According to PBE0@PBE, Si2WGeO8 in I-42m has a calculated band gap of 2.8 eV.
At the DFT-HSE06 level, the (101) surface of La2O2Te in I4/mmm (3.9 Å film) shows a calculated band gap of 2.6 eV.
According to HSE06@PBE, Mg2ZnCd5O8 in Cm has a calculated band gap of 1.9 eV.
At the HSE06@PBE level, a (110)-oriented surface of SrMgSe2 in P4/mmm (14.8-Å-thick slab) shows a calculated band gap of 1.8 eV.
At the DFT-PBEsol level, a (11-20) surface slab of CdHgS2 (roughly 8 angstroms thick) shows a calculated band gap of 1.4 eV.
According to DFT-PBEsol, the (100) surface of ZrNiSi2 in Pmn21 (9.7 Å film) has a calculated band gap of 0.0 eV.
According to DFT-HSE06, LaScSb2O6 in R3m has a calculated band gap of 4.6 eV.
At the HSE06@PBE level, Na8Tl2Cl3F5Br2 in Pm shows a calculated band gap of 2.5 eV.
At the DFT-r2SCAN level, the (110) surface of ScAlN2 in P4/mmm (12.9 Å film) shows a calculated band gap of 1.6 eV.
At the WC level, ZnCdO2 in P-4m2 shows a calculated band gap of 0.0 eV.
According to HSE06@PBE, a 2D form of InGaS2 in P-3m1 (2-layer stack) has a calculated band gap of 2.3 eV.
At the DFT-r2SCAN level, the (111) surface of Cr in Im-3m (7.3 Å film) shows a calculated band gap of 0.0 eV. Measurements on bulk Cr (Im-3m) find a band gap of 0 eV (a metal, no gap).